First-principles data

SnGeSi₄O₁₂ (space group C2), under 2 GPa by HSE06@PBE => calculated band-gap energy 5.65 eV
iridium nickel silicide Ir₄NiSi₁₀ (space group I4/m) by DFT (PBEsol) => mean atomic volume 14.8 Å³ per atom
niobium vanadium nitride Nb₄VN₅ (space group P6̄m2), (0001) biaxial strain, ε = +2% by DFT (PBEsol) => strain perpendicular to the (0001) plane -0.675 %
strontium lanthanum nickel oxide SrLaNiO₄ (space group Cmcm) by DFT (PBE) => electronic DOS in a window of about ±0.4 eV centered on the Fermi energy 0.198 states/eV per atom
Zn₂SSe (space group P3m1), (0001) biaxial strain, ε = +2% by PET-OMat-S (machine-learned potential) => strain energy per atom 6.816 meV per atom, mean in-plane stress σ∥ (positive = tensile) 2.410 GPa
D019 YAl₃, (0001) biaxial strain, ε = -1.2% by PET-OMAD-S (machine-learned potential) (remark: without LO-TO splitting) => ω_max(Γ) 310 cm^-1
Zn2HfGeO6 (space group R3), at 4 GPa by r2SCAN meta-GGA (remark: doubtful) => hole conductivity effective mass (directional harmonic mean) 3.501 m_e
RbZnCO₃F (space group P6̄m2), in the unit cell of KZnCO₃F by r2SCAN meta-GGA => ⟨dNN⟩ 1.679 angstrom, average distance from the Rb site to its 9 nearest neighbors 2.681 angstrom
manganese zinc fluoride Mn₃ZnF₈ (space group P4̄2m), +2.4% uniaxial deformation along [001], cell otherwise fixed by SevenNet-0 (machine-learned potential) => strain energy per atom 2.597 meV per atom, uniaxial stress (tension positive) 2.518 GPa
CsNbS3 (space group Pm-3m) by DFT-LDA => calculated band-gap energy 0.00 eV
palladium selenide Pd₄Se (space group P4̄2₁c), (001) biaxial strain, ε = +0.5% by LDA (VWN) => calculated band-gap energy 0.00 eV; vs experiment: unstrained Pd4Se (P-421c): band gap 0 eV (a metal, no gap)
magnesium zinc oxide MgZn₄O₅ (space group R3m) by DFT (PBE) => electron effective mass m* 0.17 m_e
rubidium vanadium fluoride Rb₂VF₇ (space group Pmmn) by PBE+U => lattice parameter along the a axis 5.856 angstrom, unit-cell parameter b 5.983 angstrom, lattice parameter c 10.49 angstrom
Mg2CdZnO4 (space group P4/mmm) by DFT (PBE) => calculated direct band gap 2.023 eV
manganese platinum germanide MnPtGe (space group P6₃/mmc), magnetic moments reversed on every other (0001) plane by DFT (PBE) => mean atomic volume 15.4 Å³ per atom
SiSe₂ (space group C2) by DFT (PBE) => calculated band-gap energy 1.42 eV; vs experiment: SiSe2 (phase not stated): band gap 2.4 eV
Al₂SbAs (space group F4̄3m) by DFT (PBEsol) => electron effective mass m* 0.09 m_e
barium calcium titanium oxide BaCaTi₂O₆ (space group P4/mmm), [110]–[001] shear strain: +2.25% by CHGNet 0.3.0 (machine-learned potential) => strain energy per atom 1.176 meV per atom, shearing stress (τ) 1.551 GPa
barium titanium molybdenum oxide Ba₂TiMoO₆ (space group Fm3̄m) by CHGNet 0.3.0 (machine-learned potential) (remark: without LO-TO splitting) => ω_max(Γ) 676 cm^-1
intermetallic NaSn₅ (space group P4̄2₁m) by PBEsol+D3(BJ) (remark: doubtful: it includes the strain energy of another functional's geometry) => E_f -0.13 eV per atom
Mg4As2S (space group P3m1) by DFT-LDA => E_f -0.60 eV per atom
BeSO₄ (space group F4̄3m) by r2SCAN meta-GGA => electron effective mass m* 0.69 m_e
zinc indium aluminum oxide Zn₂InAl₃O₈ (space group R3̄m), [11̄00]–[0001] shear strain: +2.4% by MACE-MPA-0 (machine-learned potential) => strain energy per atom 1.390 meV per atom, shearing stress (τ) 1.744 GPa
yttrium scandium indium nitride YSc₂InN₄ (space group I4̄m2) by PET-MAD-S 1.6 (machine-learned potential) => mean atomic volume 12.6 Å³ per atom
K (space group Im-3m) by SevenNet-l3i5 (machine-learned potential) => mean atomic volume 83.0 Å³ per atom; vs experiment: volume 72.23 Å³/atom (78 K, diffraction)
intermetallic Hf₃Pt (space group P6₃/mmc) by DFT (PBE) => electronic DOS in a window of about ±0.2 eV centered on the Fermi energy 1.007 states/eV per atom
Al2Ga2P3As (space group Pm), -0.8% uniaxial strain along [100] by DFT (PBEsol) => mean atomic volume 20.8 Å³ per atom
praseodymium chromium germanide PrCr₄Ge₂ (space group P4₂/mnm) by DFT (PBE) => E_f -0.04 eV per atom
RuAl2 (space group Fddd), -2% uniaxial strain along [100] by PET-MAD-S 1.6 (machine-learned potential) => lowest zone-center optical phonon frequency (negative if imaginary) 131.5 cm^-1
Mg₄SnSiO₈ (space group F4̄3m) by rigid-ion Morse (force field) => mean atomic volume 10.8 Å³ per atom
calcium vanadium oxide CaV₂O₆ (space group C2/m) by HSEsol => calculated direct band gap 4.372 eV
intermetallic AuCu₃Sn₄ (space group P2/m), uniaxial strain ∥ [100]: +1.5% by DFT (PBEsol) => longest Au bond length in the first coordination shell 2.812 angstrom, average lateral strain -0.407 %